{"compound": "PbCdSe2", "space_group": "P3m1", "method": "TASK", "calculated band-gap energy [eV]": 1.69}
{"compound": "GaAl2InO6", "space_group": "No. 146", "method": "DFT-PBEsol", "calculated band-gap energy [eV]": 3.14}
{"compound": "InGaSnO5", "space_group": "No. 10", "method": "PBE0@PBE", "calculated band-gap energy [eV]": 3.62}
{"compound": "BaPbSr2Hf4O12", "space_group": "No. 139", "method": "PBE0@PBE", "calculated band-gap energy [eV]": 5.79}
{"compound": "SnGeSi2O8", "space_group": "No. 65", "method": "DFT-r2SCAN", "calculated band-gap energy [eV]": 3.46}
{"compound": "Al5As2Sb3", "space_group": "No. 119", "system": "(001) biaxial strain, ε = +1.5%", "method": "DFT-HSE06", "calculated band-gap energy [eV]": 1.40}
{"compound": "GeSb2Se2Te2", "system": "ultrathin sheet", "method": "DFT-PBE", "calculated band-gap energy [eV]": 0.37}
{"compound": "AuGa3", "space_group": "No. 38", "method": "r2SCAN+SOC", "calculated band-gap energy [eV]": 0.00}
{"compound": "inverse perovskite Ba3PbO", "method": "PBE+D3(BJ)", "calculated band-gap energy [eV]": 0.00}
{"compound": "GaP", "method": "GW (G0W0 from PBE)", "calculated band-gap energy [eV]": 2.20, "measured": "band gap 2.26 eV (zinc blende, indirect)"}
{"compound": "PdPt3Ni4Si8", "space_group": "No. 6", "method": "DFT-PBE", "calculated band-gap energy [eV]": 0.00}
{"compound": "ScGa2In3N6", "space_group": "No. 12", "system": "+1% strain applied along the [001] axis", "method": "mBJ", "calculated band-gap energy [eV]": 2.04}
{"compound": "TlPbI3", "space_group": "No. 63", "system": "+4.5% [001]/[100] shear strain", "method": "HSEsol", "calculated band-gap energy [eV]": 2.81, "measured": "unstrained TlPbI3 (Cmcm): band gap 2.25 eV (single crystal)"}
{"compound": "K2Na3Ag3Se4", "space_group": "No. 8", "system": "(001) biaxial strain, ε = +2%", "method": "revTPSS", "calculated band-gap energy [eV]": 1.13}
{"compound": "SnGe3Se4", "space_group": "No. 6", "method": "GLLB-SC", "calculated band-gap energy [eV]": 1.16}
{"compound": "PdAuSn8", "space_group": "C222", "system": "-1.5% uniaxial strain along [010]", "method": "revPBE", "calculated band-gap energy [eV]": 0.00}